half-Heusler ScPdSb (F-43m, no. 216), (001) plane strained biaxially by +0.5% by r2SCAN meta-GGA → strain-induced change in total energy 0.507 meV atom⁻¹, half-trace of the in-plane stress tensor (compression negative) 0.792 GPa
HfGeO4 (Cmmm) by MACE-MPA-0 (machine-learned potential) → K0 195 GPa [measured: HfGeO4 (I41/a): bulk modulus = 242 GPa]
Cu5S2SeTe2 (R3m, no. 160) by r2SCAN meta-GGA → atomic volume 20.6 Å³ per atom
wurtzite cadmium(II) selenide, (11-20) plane strained biaxially by -1.5% by DFT (PBEsol) → atomic volume 27.8 Å³ per atom [measured: unstrained CdSe (P63mc): volume = 28.05 Å³/atom (diffraction)]
SrTe (P63/mmc) by optB88-vdW → atomic volume 37.9 Å³ per atom
MgBi2O6 (P-31m, no. 162) by r2SCAN+D3(BJ)-ATM → lowest zone-centre optic mode frequency (negative when imaginary) 46.67 cm⁻¹
silver(I) dicyanamide (AgC2N3) (Pnma, no. 62) by r2SCAN meta-GGA → calculated band-gap energy 3.96 eV
TaV2Mo5 (I4/mmm) by DFT (PBEsol) → electrical resistivity at 300 K 4.9 uOhm cm
BeZn2SeTe2 (Imm2, no. 44) by DFT (PBEsol) → average ε∞ 8.100, isotropically averaged refractive index n(λ → ∞) 2.846
RhCu2Ag2 (C2/m, no. 12) by OFR2 → calculated band-gap energy 0.00 eV
ordered TiSi0.5Ge0.5 (Amm2, no. 38) by optB88-vdW → density of states N(E) averaged over approximately EF ± 0.2 eV 0.451 states/eV per atom, mean Fermi speed 2.613 10⁵ m/s
ZrTeHBr (R3m, no. 160) by MACE-MPA-0+D3(BJ) (machine-learned potential) (remark: without LO-TO splitting) → highest Γ-point phonon frequency 963 cm⁻¹